Calculated properties

Task: estimate the HSE06 result for Ca₃WO₆ (R3, No. 146).
Answer: high-frequency dielectric constant 3.64, min. optical phonon freq. (Γ point) 157 cm^-1 and highest zone-centre phonon wavenumber with the longitudinal-optical (LO) correction 824 cm^-1

Q: What does r2SCAN give for Al2ZrO5 (Cmcm)?
A: The high-frequency dielectric constant is 3.44, the min. optical phonon freq. (Γ point) is -49 cm^-1 and the highest zone-centre phonon wavenumber with the longitudinal-optical (LO) correction is 929 cm^-1.

Q: What does HSE06 give for Gd₂MgZrO₆ (R3, No. 146)?
A: The high-frequency dielectric constant is 3.89, the min. optical phonon freq. (Γ point) is 123 cm^-1 and the highest zone-centre phonon wavenumber with the longitudinal-optical (LO) correction is 685 cm^-1.

Q: What does HSE06, on the structure from r2SCAN give for Gd₂O₂(SO₄) (C2/c, No. 15)?
A: The high-frequency dielectric constant is 3.46.

Task: estimate the HSE06, on the structure from r2SCAN+rVV10 result for Mg₁₂Zn₃TcTe₁₆ (I4̄3m, No. 217).
Answer: high-frequency dielectric constant 5.56

Q: What does HSE06 give for scheelite ThGeO₄?
A: The high-frequency dielectric constant is 3.91, the min. optical phonon freq. (Γ point) is 114 cm^-1 and the highest zone-centre phonon wavenumber with the longitudinal-optical (LO) correction is 813 cm^-1.

Q: What does r2SCAN give for AlTaO₄ (C2/m, No. 12)?
A: The high-frequency dielectric constant is 3.65, the min. optical phonon freq. (Γ point) is 97 cm^-1 and the highest zone-centre phonon wavenumber with the longitudinal-optical (LO) correction is 1054 cm^-1.

Q: What does r2SCAN give for defect chalcopyrite ZnGa₂S₄?
A: The high-frequency dielectric constant is 5.50, the min. optical phonon freq. (Γ point) is 110 cm^-1 and the highest zone-centre phonon wavenumber with the longitudinal-optical (LO) correction is 397 cm^-1.

Q: What does HSE06 give for LuScAl2O6 (Pmn21)?
A: The high-frequency dielectric constant is 3.79, the min. optical phonon freq. (Γ point) is 110 cm^-1 and the highest zone-centre phonon wavenumber with the longitudinal-optical (LO) correction is 792 cm^-1.

Q: What does HSE06 give for ZnSiN₂ (Pmc2₁, No. 26)?
A: The high-frequency dielectric constant is 4.62, the min. optical phonon freq. (Γ point) is 133 cm^-1 and the highest zone-centre phonon wavenumber with the longitudinal-optical (LO) correction is 1036 cm^-1.

Q: What does r2SCAN give for YSc₃O₆ (P2₁/m, No. 11)?
A: The high-frequency dielectric constant is 4.51, the min. optical phonon freq. (Γ point) is 93 cm^-1 and the highest zone-centre phonon wavenumber with the longitudinal-optical (LO) correction is 718 cm^-1.

Q: What does r2SCAN give for Ca₂MgTaO₅F (Pc, No. 7)?
A: The high-frequency dielectric constant is 3.49, the min. optical phonon freq. (Γ point) is 88 cm^-1 and the highest zone-centre phonon wavenumber with the longitudinal-optical (LO) correction is 837 cm^-1.

Task: estimate the r2SCAN result for Nd₃Si₆N₁₁ (P4bm, No. 100).
Answer: high-frequency dielectric constant 5.07, min. optical phonon freq. (Γ point) 80 cm^-1 and highest zone-centre phonon wavenumber with the longitudinal-optical (LO) correction 1189 cm^-1

Q: What does HSE06, on the structure from r2SCAN give for Gd₂MgHfO₆ (P2₁/m, No. 11)?
A: The high-frequency dielectric constant is 3.99.

Q: What does r2SCAN give for DyTaO₄ (C2/c, No. 15)?
A: The high-frequency dielectric constant is 4.32, the min. optical phonon freq. (Γ point) is 108 cm^-1 and the highest zone-centre phonon wavenumber with the longitudinal-optical (LO) correction is 828 cm^-1.
As measured, DyTaO4 (M'-type fergusonite, P2/a, P2/c) has an electronic permittivity of 4.66 (ceramic, 300 K, infrared reflectivity fit).

Task: estimate the r2SCAN result for tetragonal BaO₂.
Answer: high-frequency dielectric constant 3.36, min. optical phonon freq. (Γ point) 169 cm^-1 and highest zone-centre phonon wavenumber with the longitudinal-optical (LO) correction 908 cm^-1

Q: What does r2SCAN give for TlGa₁₂As₁₃ (R3, No. 146)?
A: The high-frequency dielectric constant is 12.45, the min. optical phonon freq. (Γ point) is 54 cm^-1 and the highest zone-centre phonon wavenumber with the longitudinal-optical (LO) correction is 282 cm^-1.

Q: What does r2SCAN give for sapphire (Al₂O₃)?
A: The high-frequency dielectric constant is 3.06, the min. optical phonon freq. (Γ point) is 306 cm^-1 and the highest zone-centre phonon wavenumber with the longitudinal-optical (LO) correction is 906 cm^-1.
Experimentally, Al2O3 (R-3c) has an electronic permittivity of 3.1 (single crystal, 300 K).

Q: What does r2SCAN give for CeHf₇O₁₆ (P1, No. 1)?
A: The high-frequency dielectric constant is 5.03, the min. optical phonon freq. (Γ point) is 93 cm^-1 and the highest zone-centre phonon wavenumber with the longitudinal-optical (LO) correction is 768 cm^-1.

Task: estimate the r2SCAN result for Y₂Te₂O₇ (P2/c, No. 13).
Answer: high-frequency dielectric constant 4.20, min. optical phonon freq. (Γ point) 36 cm^-1 and highest zone-centre phonon wavenumber with the longitudinal-optical (LO) correction 797 cm^-1

Q: What does r2SCAN give for SrCdB₂O₅ (C2/c, No. 15)?
A: The high-frequency dielectric constant is 3.10, the min. optical phonon freq. (Γ point) is 66 cm^-1 and the highest zone-centre phonon wavenumber with the longitudinal-optical (LO) correction is 1448 cm^-1.

Task: estimate the HSE06 result for Ca₅Al₆V₄O₂₄ (I4₁22, No. 98).
Answer: high-frequency dielectric constant 3.39, min. optical phonon freq. (Γ point) 121 cm^-1 and highest zone-centre phonon wavenumber with the longitudinal-optical (LO) correction 997 cm^-1

Q: What does HSE06 give for aragonite-type LaBO₃?
A: The high-frequency dielectric constant is 3.40, the min. optical phonon freq. (Γ point) is 99 cm^-1 and the highest zone-centre phonon wavenumber with the longitudinal-optical (LO) correction is 1419 cm^-1.

Task: estimate the r2SCAN result for LaTaO4 (C2/c).
Answer: high-frequency dielectric constant 4.32, min. optical phonon freq. (Γ point) 100 cm^-1 and highest zone-centre phonon wavenumber with the longitudinal-optical (LO) correction 814 cm^-1
Experiment gives LaTaO4 (monoclinic P21/c) an electronic permittivity of 4.63 (ceramic, 300 K, infrared reflectivity fit).